Simulation summary

formula, space group, lab value, functional, atomic volume [A^3/atom]
LaIrGe, P4/nmm, -, DFT-r2SCAN, 22
TlCu4Ga3Cl16, Cc, -, DFT-r2SCAN, 26
CaC2-type barium peroxide, -, volume = 16.33 Å³/atom (diffraction), DFT-r2SCAN, 17
F3InSn, P4/nmm, -, optB86b-vdW, 19
Cs2O3Zn2, C2/m, -, DFT-r2SCAN, 19
Bi2CsMgPt5, Amm2, -, r²SCAN+rVV10, 24
KRaBaPt, P3m1, -, DFT-PBEsol, 51
In2LaNi, Cmcm, -, DFT-r2SCAN, 23
Ce2N2Te, C2/m, -, r²SCAN+rVV10, 20
phosphorus pentabromide, Pbcm, volume = 32.83 Å³/atom (diffraction), HSE06+D3, 32
PSSc, Cmce, -, DFT-r2SCAN, 17
Br6In2Th, C2/c, -, r²SCAN+rVV10, 32
Rb3PS4, Pnma, -, r²SCAN+rVV10, 29
BiF6PbRb, P-6, -, DFT-r2SCAN, 16
GeS2, P42/nmc, GeS2 (I-42d): volume = 22.88 Å³/atom (diffraction), r²SCAN+rVV10, 22
magnesium thioaluminate, P2_1/m, MgAl2S4 (Pnma): volume = 19.10 Å³/atom (diffraction), DFT-r2SCAN, 21
ThNbRh, P4/nmm, -, r²SCAN+rVV10, 21
Co4HfSi4Sr2, I4/mmm, -, DFT-r2SCAN, 18
lanthanum sulfide iodide, Pbca, -, r²SCAN+rVV10, 32
full-Heusler Co2SnZr, -, volume = 15.13 Å³/atom (diffraction), DFT-PBE, 16
AsCa2I, R-3m, volume = 31.10 Å³/atom (diffraction), r²SCAN+rVV10, 30
CCaMo2Si2, P4/mmm, -, DFT-PBE, 16
Lu2MgS4 thiospinel, -, volume = 23.44 Å³/atom (diffraction), DFT-r2SCAN, 23
GdO(OH), P21/m, -, DFT-r2SCAN, 12
CsPdTe, C2/m, -, r²SCAN+rVV10, 35
Rh2BeTe, P4/nmm, -, DFT-PBE, 18
4H-tin disulfide, -, -, r²SCAN+rVV10, 23
potassium nitrite, Imm2, KNO2 (Cm): volume = 18.41 Å³/atom (diffraction), r²SCAN+rVV10, 18
Al8Cu2Ni2Zr, Fmmm, -, DFT-r2SCAN, 14
Pb2MgTeO6, R-3, Pb2MgTeO6 (Fm-3m): volume = 12.72 Å³/atom (diffraction), DFT-r2SCAN, 13
IrLaSn2Zn, P4/nmm, -, DFT-r2SCAN, 23
Ba2Cu2Te5Th, C2/m, -, r²SCAN+rVV10, 32